matlockite-type CaFCl / SevenNet-l3i5 (machine-learned potential) / minimum optical phonon frequency ω_min at the Γ point (imaginary modes negative) 126.5 1/cm
SiO2 in C2, +1.2% shear strain between [100] and [010] / GGA-PBEsol / calculated smallest direct gap 5.734 eV; vs experiment: unstrained SiO2 (P42/mnm): optical gap 8.75 eV (single crystal, 290 K, optical absorption threshold)
Bi2FeAlO6 in Fm-3m / r²SCAN (remark: doubtful) / electronic DOS in a window of about ±0.2 eV centered on the Fermi energy 0.405 states/eV per atom / highest spin magnetic moment among all atomic sites 0.874 Bohr magnetons
Cd7ZnS4Te4 in R3m, +3% uniaxial strain along [0001], other dimensions held / PET-OMat-S (machine-learned potential) / strain energy 6.345 meV atom⁻¹ / uniaxial stress σ (positive in tension) 2.207 GPa